DFT results

DFT-PBE run on Sm2Fe3Ge5 (#72) finished: average volume per atom = 17.0 Å³/atom
DFT-PBE run on Na4B2O5 (#15) finished: average volume per atom = 11.8 Å³/atom [experiment: volume 11.42 Å³/atom (diffraction)]
DFT-r2SCAN run on yttrium niobate (#4), -3% equibiaxial strain in (001) finished: average volume per atom = 11.6 Å³/atom [experiment: unstrained YNbO4 (C2/c): volume 12.36 Å³/atom (diffraction)]
SCAN run on SiGe (#187), P = 1 GPa finished: average volume per atom = 21.1 Å³/atom
PBE+U run on PbCu3Cr4O12 (R-3) finished: average volume per atom = 10.3 Å³/atom
SevenNet-0 (machine-learned potential) run on BaGd (#221), +1% equibiaxial strain in (001) finished: average volume per atom = 45.0 Å³/atom
DFT-PBE run on Sn2SeTe (#166) finished: average volume per atom = 30.3 Å³/atom
PET-MAD-S 1.6 (machine-learned potential) run on TlGeN2 (#194), P = 6 GPa finished: average volume per atom = 15.1 Å³/atom
DFT-r2SCAN run on TiHf2C2N (#156) finished: average volume per atom = 11.5 Å³/atom
PET-MAD-S 1.6 (machine-learned potential) run on ZrTi2MoN4 (#160) finished: average volume per atom = 10.3 Å³/atom
DFT-PBEsol run on K2BiNbO6 (#25) finished: average volume per atom = 13.8 Å³/atom
DFT-PBE run on CaHCl (P63/mmc) finished: average volume per atom = 17.5 Å³/atom [experiment: CaHCl (P4/nmm): volume 16.96 Å³/atom (diffraction)]
MACE-MPA-0 (machine-learned potential) run on LuAg2GaO4 (#2), C2/m ordered phase finished: average volume per atom = 14.1 Å³/atom
rigid-ion Morse (force field) run on strontium titanate (#74), -1.6% equibiaxial strain in (001) (remark: doubtful) finished: average volume per atom = 11.8 Å³/atom [experiment: unstrained SrTiO3 (Pm-3m): volume 11.85 Å³/atom (diffraction)]
DFT-PBEsol run on bismuth scandate (#160) finished: average volume per atom = 14.2 Å³/atom [experiment: BiScO3 (C2): volume 13.73 Å³/atom (diffraction)]
MACE-MPA-0 (machine-learned potential) run on AlBAs2 (#115) finished: average volume per atom = 18.6 Å³/atom